Simulation summary

compound; space group; case; theory; result; expt.
Nb₃WS₈; R3m; -; r²SCAN+D3(BJ); wavenumber of the lowest-lying optical phonon at the Brillouin zone centre (negative if imaginary) 92.90 1/cm; -
Al₃BP₂As₂; Pmm2; -; GFN1-xTB (tight binding); wavenumber of the lowest-lying optical phonon at the Brillouin zone centre (negative if imaginary) 28.61 1/cm; -
lead(IV) oxide; C2/m; at a pressure of 6 GPa; r2SCAN; wavenumber of the lowest-lying optical phonon at the Brillouin zone centre (negative if imaginary) 79.12 1/cm; -
BaScTe2F; P4/mmm; -; PBEsol; "wavenumber of the lowest-lying optical phonon at the Brillouin zone centre (negative if imaginary) 43.48 1/cm; c-axis lattice thermal conductivity at 300 K 7.767 W/m·K"; -
In₂AlGaPAs₃; Cm; -; HSE06; wavenumber of the lowest-lying optical phonon at the Brillouin zone centre (negative if imaginary) 72.95 1/cm; -
CuGa₃As₂Te₂; P-4m2; (110) in-plane biaxial strain of -0.5%; PBEsol; wavenumber of the lowest-lying optical phonon at the Brillouin zone centre (negative if imaginary) 47.23 1/cm; -
Pd5In; R32; -; HSE06; wavenumber of the lowest-lying optical phonon at the Brillouin zone centre (negative if imaginary) 74.98 1/cm; -
LuCo₂Ge₂; I4/mmm; under uniaxial strain of +1.5% in the [001] direction; MACE-MPA-0 (machine-learned potential); wavenumber of the lowest-lying optical phonon at the Brillouin zone centre (negative if imaginary) 50.35 1/cm; -
Ba4MgSe5; R-3m; -; PBEsol; wavenumber of the lowest-lying optical phonon at the Brillouin zone centre (negative if imaginary) 39.95 1/cm; -
Cr₂Co; Fd-3m; (111) in-plane biaxial strain of -1%; PBEsol; wavenumber of the lowest-lying optical phonon at the Brillouin zone centre (negative if imaginary) 140.1 1/cm; -
WMoRu4Ag2; Amm2; -; PET-OMAD-S (machine-learned potential); wavenumber of the lowest-lying optical phonon at the Brillouin zone centre (negative if imaginary) 54.22 1/cm; -
LuYO₃; P2₁/m; -; MACE-MPA-0 (machine-learned potential); wavenumber of the lowest-lying optical phonon at the Brillouin zone centre (negative if imaginary) 91.03 1/cm; -
TiTa₂Cr; P4/mmm; -; MACE-MPA-0 (machine-learned potential); wavenumber of the lowest-lying optical phonon at the Brillouin zone centre (negative if imaginary) 75.99 1/cm; -
Mg₂SiSeS₃; P1; -; PET-OMAD-S (machine-learned potential); wavenumber of the lowest-lying optical phonon at the Brillouin zone centre (negative if imaginary) 95.82 1/cm; -
Ga₃Al₂N₃P₂; R3m; at the lattice parameters of Ga₃Al₂N₃As₂; PBEsol; wavenumber of the lowest-lying optical phonon at the Brillouin zone centre (negative if imaginary) 65.20 1/cm; -
MgZn₃S₂Te₂; C2; +1.6% uniaxial deformation along [100], cell otherwise fixed; HSE06; wavenumber of the lowest-lying optical phonon at the Brillouin zone centre (negative if imaginary) 69.96 1/cm; -
Na2TeO4; I-42m; -; SevenNet-0+D3(BJ) (machine-learned potential); wavenumber of the lowest-lying optical phonon at the Brillouin zone centre (negative if imaginary) 107.8 1/cm; -
rock-salt ScN; Fm-3m; +3% uniaxial strain along [111]; HSE06; wavenumber of the lowest-lying optical phonon at the Brillouin zone centre (negative if imaginary) 287.3 1/cm; -
MoPtNi₂; Pmm2; -; PBEsol; "wavenumber of the lowest-lying optical phonon at the Brillouin zone centre (negative if imaginary) 108.6 1/cm; e-ph coupling constant 0.560; mean free path of electrons at 300 K 3.099 nm"; -
Ruddlesden-Popper strontium orthotitanate; -; shear strain of +3% between the [100] and [001] directions; PBEsol; "wavenumber of the lowest-lying optical phonon at the Brillouin zone centre (negative if imaginary) 112.4 1/cm; mean high-frequency relative permittivity 5.031; polarization-averaged long-wavelength refractive index 2.243"; unstrained Sr2TiO4 (I4/mmm): electronic permittivity 4.5 (powder, infrared reflectivity fit)
BaPb₃O₄; I4mm; -; PBEsol; "wavenumber of the lowest-lying optical phonon at the Brillouin zone centre (negative if imaginary) 57.30 1/cm; mean high-frequency relative permittivity 6.202; polarization-averaged long-wavelength refractive index 2.490; linear birefringence (e-ray index minus o-ray index) -0.201"; -
HgZn₃STe₃; P3m1; -; r2SCAN; wavenumber of the lowest-lying optical phonon at the Brillouin zone centre (negative if imaginary) 21.92 1/cm; -
Sr2InTaO6; Fm-3m; on the lattice of Sr2FeTaO6; r2SCAN; wavenumber of the lowest-lying optical phonon at the Brillouin zone centre (negative if imaginary) -203.9 1/cm; -
Fr2TlInCl6; Fm-3m; -; PBEsol; "wavenumber of the lowest-lying optical phonon at the Brillouin zone centre (negative if imaginary) -27.60 1/cm; mean high-frequency relative permittivity 3.562; polarization-averaged long-wavelength refractive index 1.887; linear birefringence (e-ray index minus o-ray index) 0.000"; -